{"formula": "monoclinic ordered Ta0.5Nb0.5P", "sg": "Pc, monoclinic", "xc": "MACE-MPA-0+D3(BJ) (machine-learned potential)", "volume [A^3/atom]": 15.1}
{"formula": "tetragonal HfO2", "sg": "P4_2/nmc, tetragonal", "expt.": "HfO2 (P21/c): volume = 11.53 Å³/atom (diffraction)", "xc": "PBE", "volume [A^3/atom]": 11.1}